DFT results

We ran r²SCAN on MgInAlO4 (R3m) (+3% uniaxial strain along [0001], other dimensions held) and found that its calculated electronic band gap is 3.08 eV. We ran GGA-PBEsol on Co2NiZnN (P4/mmm) and found that its DOS near EF (about ±0.2 eV) is 0.935 states/eV per atom, its electron spin polarization in an energy window around EF is -4.70 %, its G_Hill is 87.69 GPa, its modulus of elasticity (Hill average) is 232.9 GPa, its elastic stiffness constant C11 is 381.8 GPa and its elastic stiffness constant C12 is 139.0 GPa. We ran DFT-LDA on InAlS3 (Cc) and found that its atomic volume is 22.5 Å³/atom. When Ti2TaAl9 (Fmmm) is calculated with rev-vdW-DF2, the DOS near EF (about ±0.4 eV) is 0.353 states/eV per atom. We ran r²SCAN on TaNbMn (Imma) and found that its net magnetization is 0.47 μB per atom. We ran GGA-PBEsol on SrCo2Ge2 (I4/mmm) and found that its DOS near EF (about ±0.2 eV) is 0.475 states/eV per atom. We ran SCAN on SrCaO2 (P4/mmm) (at 8 GPa) and found that its calculated lowest direct band-gap energy E_dir is 3.735 eV. We ran optB88-vdW on Ti4In3 (P6/mmm) and found that its DOS near EF (about ±0.2 eV) is 0.603 states/eV per atom. When BiMoN3 (Cmcm) is calculated with r²SCAN+SOC, the atomic volume is 14.7 Å³/atom. We ran SevenNet-0 (machine-learned potential) on AgZn2GaO4 (I-42m) and found that its elastic stiffness constant C44 is 38.89 GPa, its Poisson's ratio νH in the Hill approximation is 0.389, its longitudinal sound speed in the polycrystalline material is 5.155 km/s, its transverse elastic wave velocity in the polycrystal is 2.198 km/s and its Debye temperature from elastic constants is 312.9 K. When BAl2P2As (P3m1) is calculated with GGA-PBEsol, the ΔHf is -0.17 eV per atom. When In5GaAl2O12 (P1) (+3% biaxial strain parallel to (100), zero out-of-plane strain) is calculated with HSE, the calculated electronic band gap is 2.94 eV. We ran PBEsol+D3 on MgZn5 (P-6m2) and found that its DOS near EF (about ±0.2 eV) is 0.237 states/eV per atom. When Al2PSb (R3m) (+2.25% uniaxial strain along [0001]) is calculated with HSE (remark: without LO-TO splitting), the highest-frequency Γ mode without LO–TO splitting is 427 cm⁻¹. When ordered TaSb0.25As1.75 (P1) is calculated with r²SCAN, the mean nearest-neighbour (NN) distance of antimony for a coordination number of 5 is 2.759 Å. We ran GGA-PBEsol on Ir2CuZn4 (Cmmm) (in the Ir2AuZn4 lattice) and found that its total EPC strength λ is 0.185 and its electron mean free path (EMFP) at 300 K is 21.00 nm. As measured, SnSe2 (P-3m1) has a smallest direct gap of 1.62 eV (optical measurement). When 1T-tin diselenide is calculated with SCAN0, the calculated lowest direct band-gap energy E_dir is 2.781 eV. We ran r²SCAN on CaAlF6 (Fm-3m) and found that its lattice parameter along the a axis is 8.072 Å, its mass density is 2.287 g/cm^3, its average nearest-neighbor distance is 1.848 Å, its min. Ca–1NN distance is 2.244 Å and its longest Ca bond length in the first coordination shell is 2.244 Å. We ran optB88-vdW on Ta2WMoC4 (Amm2) and found that its DOS near EF (about ±0.2 eV) is 0.641 states/eV per atom. When Mg2SnGeO6 (C2/m) is calculated with GGA-PBEsol, the atomic volume is 10.1 Å³/atom. When Ba4LiAg3P4 (Imm2) is calculated with GGA-PBEsol, the bulk modulus is 55 GPa. When B2 ruthenium aluminide (applied [001]–[110] shear of +1.5%) is calculated with PET-MAD-S 1.6 (machine-learned potential) (remark: without LO-TO splitting), the highest-frequency Γ mode without LO–TO splitting is 332 cm⁻¹. We ran r²SCAN on Pt2Ge2TeS (P21) (at 10 GPa) and found that its longest Te bond length in the first coordination shell is 2.582 Å and its dilatation ΔV/V is -6.342 %. When PdTe5 (P2/m) is calculated with BEEF-vdW, the atomic volume is 30.4 Å³/atom.